First-principles data

crystal & symmetry & system & method & remark & result & observed \\
\hline
cubic gallium antimonide(110) surface & - & film thickness 11.0 Å & HSE06 & - & electron affinity χ 3.82 eV & electron affinity = 4.06 eV (single crystal, (110) face, photoelectric threshold minus gap) \\
SnSiGe4C6 & Cm & - & PET-OMAD-S (machine-learned potential) & - & polycrystalline longitudinal sound velocity 7.740 km s⁻¹; polycrystalline transverse sound velocity 4.734 km s⁻¹; elastic Debye temperature θ_D 674.5 K & - \\
body-centered tetragonal indium(101) surface & - & film thickness 10.8 Å & MACE-MPA-0 (machine-learned potential) & doubtful & specific surface energy 0.30 J/m² & In (I4/mmm): mean surface energy = 0.63 J/m² (generally measured just below melting point) \\
KNaTe & F-43m & - & SevenNet-0+D3(BJ) (machine-learned potential) & - & mean atomic volume 37.9 Å³/atom & KNaTe (Pnma): volume = 33.78 Å³/atom (diffraction) \\
AuAg & R-3m & neutral Ag-on-Au antisite, 32-atom cell & PBEsol & doubtful & density of electronic states g(E) within roughly 0.4 eV on either side of the Fermi level 0.276 states/eV per atom & - \\
HfZr2N3 & Immm & - & MACE-MPA-0 (machine-learned potential) & - & mean atomic volume 12.0 Å³/atom & - \\
TaW6Mo & P2/m & point defect V_Ta (q = 0), 32-atom simulation cell, with respect to the elemental phases & PBEsol & - & energy of formation 4.03 eV & - \\
LuScPCl & R3m & (11-20) surface, 7.6 Å film & PBEsol & - & specific surface energy 1.16 J/m² & - \\